Calculated properties

When Ag2Au2SnPbO4 [C2] (+0.5% biaxial strain in the (001) plane) is calculated with PET-MAD-S 1.6 (machine-learned potential), the cell volume per atom is 17.4 Å^3/atom.
We ran PBEsol on Eu3Bi2 [P-3m1, no. 164] and found that its cell volume per atom is 35.6 Å^3/atom.
When ordered Mg0.25Zn0.75O [Cmmm, no. 65] is calculated with PBEsol, the cell volume per atom is 9.6 Å^3/atom.
When Ga2GeS [I-42d] is calculated with GAM, the cell volume per atom is 24.4 Å^3/atom.
We ran PBEsol on BeCdSn2Sb4 [I-42m, no. 121] and found that its cell volume per atom is 30.7 Å^3/atom.
We ran PBEsol on ordered Al0.5Ga0.5Sb0.75P0.25 [Cmm2, no. 35] and found that its cell volume per atom is 26.5 Å^3/atom.
We ran OFR2 on Ti3Mo [Amm2, no. 38] and found that its cell volume per atom is 16.4 Å^3/atom.
When PbSi6C [P3m1, no. 156] is calculated with PBEsol, the cell volume per atom is 18.3 Å^3/atom.
When LiSbAs2 [I-42d, no. 122] is calculated with r2SCAN, the cell volume per atom is 26.4 Å^3/atom.
When PdTe2 [P-3m1, no. 164] is calculated with r2SCAN, the cell volume per atom is 25.0 Å^3/atom. Experiment gives PdTe2 (P-3m1) a volume of 23.90 Å³/atom (113 K, diffraction).
When YAg2Zn2 [I4/mmm, no. 139] is calculated with LDA, the cell volume per atom is 17.9 Å^3/atom.
When Si2CGe [P63mc, no. 186] (-2.25% (0001) biaxial strain) is calculated with PET-OMAD-S (machine-learned potential), the cell volume per atom is 14.5 Å^3/atom.
We ran SCAN on Sn2BiSbSe5 [Cm, no. 8] and found that its cell volume per atom is 29.1 Å^3/atom.
When NaCrTiS4 [Cm, no. 8] (P = 10 GPa) is calculated with HSE06, the cell volume per atom is 17.0 Å^3/atom.
We ran r2SCANh+SOC on MgCrO4 [P21/c, no. 14] and found that its cell volume per atom is 23.8 Å^3/atom. As measured, MgCrO4 (Cmcm) has a volume of 11.78 Å³/atom (diffraction).
When Ni2Ta4S11O [Cm, no. 8] is calculated with PBEsol, the cell volume per atom is 18.1 Å^3/atom.